Simulation summary

We ran PBE+U on Rb2Cr3O6 (P-31m) and found that its calculated VBM–CBM gap is 0.0 eV.
When Cu2Mn3F10 (P-1) is calculated with r²SCAN+U, the calculated VBM–CBM gap is 0.8 eV.
When Na2Y3CuGe3 (Amm2) is calculated with r2SCAN meta-GGA, the calculated VBM–CBM gap is 0.0 eV.
When GdSb2O4I (P4/mmm) is calculated with r2SCAN meta-GGA, the calculated VBM–CBM gap is 1.0 eV.
We ran HSE06 hybrid DFT on rhombohedral yttrium oxyfluoride (R-3m) and found that its calculated VBM–CBM gap is 6.6 eV. As measured, it has a band gap of 7.2 eV (powder).
When SbBr4Cl (C2/m) is calculated with r²SCAN+D4, the calculated VBM–CBM gap is 1.0 eV.
We ran r²SCANh on MgCd2WO6 (C2/m) and found that its calculated VBM–CBM gap is 3.6 eV.
We ran HSE06 hybrid DFT on NaVN2 (I-42d) and found that its calculated VBM–CBM gap is 2.4 eV.